Computed values

Within r2SCAN, O12 Re1 Tm6 in R-3, No. 148 is found to have a density of 9.53 g/cm³ and an energy above competing phases of -12 meV/atom. Within r2SCAN+rVV10, Li2PbZnO4 in I-42m is found to have a volume of 12.0 Å³/atom. Within DD-RSH-CAM with spin-orbit coupling, NaCl-type ZnS is found to have a calculated band gap of 1.08 eV. When ZnS (sphalerite, F-43m) is measured, the band gap is 3.6 eV (at Γ). Within r2SCAN, triclinic BiTaO₄ is found to have a density of 9.23 g/cm³, an energy above competing phases of 9 meV/atom and a cohesive energy of 6.02 eV/atom. In the lab, BiTaO4 (phase not stated) shows a density of 9.149 g/cm³ (from XRD lattice parameters). Within r2SCAN+rVV10, Ba3ScTe2S3 in P63/mcm is found to have a density of 4.97 g/cm³, a cohesive energy of 4.94 eV/atom and a states at Fermi level of 0.184 per eV per atom. Ru2FeSn in Fm-3m was studied in r2SCAN, where its formation energy equals -0.10 eV/atom. silicon containing 10^20.4 boron atoms per cm³, grown in a 10^−4 bar hydrogen atmosphere at 1200 °C and then heat-treated at 600 °C was studied in our DFT code (r2SCAN), where its log10 of the holes per cm³ equals 20.40, its acceptor level equals 0.0274 eV and its supersaturation equals 0.135 eV. a 0.5 µm layer of doped (1 × 10¹⁵/cm³) InP was studied in PBE phonon scattering with HSE06-matched bands in an energy-diffusion equation, where its electrons' drift velocity at breakdown equals 0.556 10⁷ cm/s. cubic spinel Zn₂GeO₄ was studied in r2SCAN, where its formation energy equals -1.71 eV/atom. Within r2SCAN, Na1 O2 Sc1 in I4₁/amd, No. 141 is found to have a density of 3.68 g/cm³ and a cohesive energy of 5.73 eV/atom. N- and O-doped GaSe (N_N = 10^18 cm⁻³, N_O = 10^16 cm⁻³, T_growth = 575 °C, anion share = 1) was studied in VASP (PBEsol with hybrid band edges), where its acceptor level equals 0.365 eV, its log10 of the compensating charge per cm³ equals 16.92 and its supersaturation equals 1.28 eV. Within HSE (25% exact exchange in Si, 33% in Ge) defect energies in mass action, Ge, doped with 10^20.08 cm⁻³ Ga, grown at 800 °C (remark: an upper limit) is found to have a log10 of the compensating charge per cm³ of 12. The (010) surface of GaTeCl in Pnnm was studied in r2SCAN+rVV10, where its ionization potential equals 6.78 eV. BAs, doped with 10^19 cm⁻³ Be, grown at 880 °C with anion share 1 was studied in VASP (PBEsol with hybrid band edges), where its log10 of the holes per cm³ equals 19.00, its log10 of the solubility per cm³ equals 19.17 and its supersaturation equals -0.0796 eV. Co2 Ir1 Ni3 P3 in Amm2, No. 38 was studied in LDA, where its magnetic moment equals 0.00 μB/atom. an In1 Ni2 Pr2(221) slab in P4/mbm, No. 127 (no spin) was studied in r2SCAN, where its surface energy equals 1.12 J/m2. ZrO2: monoclinic ZrO2 with 3 C and 1 H added, and 2 O removed, in charge state +1, structure 0714e2 was studied in our DFT code (PBEsol), where its energy from the start equals -5.31 eV. Ba3 Ca1 S3 Te2 in P6₃/mcm, No. 193 was studied in r2SCAN, where its calculated band gap equals 0.00 eV. K2NaInO3 in Cmme was studied in an optimally tuned hybrid (PBE-based, with a spin-orbit correction), where its calculated excess of the least direct gap over the band gap, by the optimally tuned hybrid equals 0.00 eV. Within PET-MAD, by classical dynamics, inverse perovskite LiBaH₃ (element: H, temperature: 600, vacancies: 2) (remark: an upper limit) is found to have a log10 of H's tracer diffusion coefficient (or its upper limit) at 600 K with 2% of its sites empty, in dynamics under a universal potential of -6.69 cm²/s and a log10 of H's ionic conductivity (or its upper limit) at 600 K with 2% of its sites empty, in dynamics under a universal potential of -1.45 S/cm. Pb1 Sn1 Te2 in R-3m, No. 166 was studied in r2SCAN+rVV10, where its calculated least direct gap equals 0.53 eV. β-Li3N in P63/mmc was studied in r2SCAN, where its formation energy equals -0.44 eV/atom. As measured, Li3N (P6/mmm) has a formation enthalpy of -164.93 kJ/mol (298 K, solution calorimetry). a Rh1 Sb2 Th1(101) slab in P4/nmm, No. 129 was studied in PET-MAD, where its adsorption energy of whole N2 by a learned potential, which relaxed the structures equals -0.65 eV. a Heusler Ru₂TiSi(311) slab was studied in r2SCAN, where its work function equals 3.60 eV. Within r2SCAN, Ge1 Mo2 W7 in P4/nmm, No. 129 is found to have a calculated band gap of 0.00 eV. Within HSE06, Cs4 S7 in P1, No. 1 is found to have a calculated least direct gap of 2.84 eV. MgSc₂S₄ thiospinel was studied in r2SCAN, where its calculated band gap equals 1.99 eV. Experimentally, it has a band gap of 3.0 eV (powder, 300 K, optical). Bi1 Li7 O2 in Fd-3m, No. 227 was studied in r2SCAN, where its magnetic moment equals 0.00 μB/atom. Within r2SCAN, the (100) surface of CsNaPd4P4 in Pmc21 is found to have a surface energy of 0.31 J/m2. Within r2SCAN, Dy1 Mg3 in Fm-3m, No. 225 is found to have a density of 4.04 g/cm³, an energy above competing phases of -22 meV/atom and a states at Fermi level of 0.46 per eV per atom. a La1 Ni1 Si1(110) slab in Cmce, No. 64 (no spin) was studied in r2SCAN+rVV10, where its surface energy equals 1.29 J/m2. Within VASP (PBEsol), L1_2-Cu₃Pt (Pt richness = 0.9) is found to have a mean surface energy of 1.79 J/m² and a mean surface stress of 1.78 N/m.